Computed values

According to DFT (PBEsol), IrRh2Co3 (No. 8) (applied [010]–[001] shear of +2.25%) has an average nearest-neighbor distance ⟨dNN⟩ of 2.514 Å, a shortest bond length from Ir to its first coordination sphere of 2.512 Å and a maximum distance from Ir to its first-shell neighbors of 2.665 Å.
According to DFT (PBEsol), La2FeScO6 (No. 123) (under 20 GPa) has an atomic volume of 11.0 Å3/atom.
At the MACE-MPA-0 (machine-learned potential) level, titanium orthosilicate (TiSiO4) (No. 5) (+1.5% biaxial strain parallel to (001)) shows an average in-plane stress (tensile positive) of 0.514 GPa.
At the B3LYP level, ordered Ga0.5Al0.5Sb (No. 156) (+1% biaxial strain parallel to (11-20)) shows a calculated minimum vertical band gap of 1.120 eV.
At the DFT (PBE) level, Mg2Si (Fm-3m) shows a theoretical density of 1.982 g cm⁻³, an average nearest-neighbor distance ⟨dNN⟩ of 2.753 Å, an a of 6.358 Å and a mean distance d_avg of the 8 nearest atoms from the Si site of 2.753 Å. Experimentally, it has a density of 1.99 g/cm³ (cubic, 298 K) and a = 6.39 Å (fluorite, X-ray powder diffraction).
According to DFT (PBE), BaSrZr2O6 (P4/mmm) has a calculated minimum vertical band gap of 3.527 eV.
According to DFT (PBEsol), PdCo (No. 164) (remark: not the ground state) has a density of electronic states g(E) within roughly 0.4 eV on either side of the Fermi level of 1.059 states/eV per atom and a max. atomic spin moment ms of 1.864 μB. Experiment gives PdCo (phase not stated) an ordered moment of 2 μB (for Co, neutron diffraction).
According to GW (G0W0@PBE), CuAu-I Al0.5In0.5As (+1.6% axial strain along [110] at fixed cross-section) has a calculated band gap of 1.05 eV.
According to PW91, elemental tin (Sn) (No. 139) (remark: doubtful) has a C44 of 16.60 GPa, a ν_VRH of 0.296, a HV (empirical estimate) of 2.405 GPa, a longitudinal wave velocity of the polycrystalline aggregate of 3.295 km/s, a transverse acoustic velocity vT in polycrystalline form of 1.774 km/s and a Debye temperature ΘD from the average sound velocity of 174.0 K. Experimentally, Sn (I41/amd) has a Knoop hardness of 7.1 kgf/mm² (100 g load, mechanically polished) and a transverse speed of sound of 1.67 km/s (polycrystal, 295 K). Experimentally, Sn (beta (white tin), I41/amd) has a Poisson's ratio of 0.33. Experimentally, Sn (white, I41/amd) has a longitudinal speed of sound of 3.3 km/s (298 K) and a Debye temperature of 195 K.
According to DFT (r2SCAN), MnGaBO4 (Ccc2) has a net magnetization of 0.00 μ_B/atom.
At the MACE-MPA-0 (machine-learned potential) level, HfSnS4 (No. 7) (remark: without LO-TO splitting) shows a highest phonon wavenumber at q = 0 (without LO–TO splitting) of 336 1/cm.
According to HSE06@PBE, tellurium(IV) oxide (TeO2) (No. 96) ((001)-plane biaxial strain: +1.6%, cell clamped out of plane) has a calculated band gap of 3.68 eV. In experiments on unstrained TeO2 (α, P41212), the optical gap is 3.75 eV.